Compound; Symmetry; System; Theory; Result; experiment
orthorhombic MoS8W3; Imm2; (010) biaxial strain, ε∥ = +2.25%, ε⊥ = 0; DFT-LDA; calculated band gap 0.6 eV; Mo0.25W0.75S2 (alloy, P63/mmc): optical gap = 1.9 eV (1 layer, reflectance contrast at room temperature)
hexagonal Al2SSe; P-6m2; (0001) biaxial strain, ε = -0.75%; GW (G₀W₀@PBE); calculated smallest direct gap 3.274 eV; -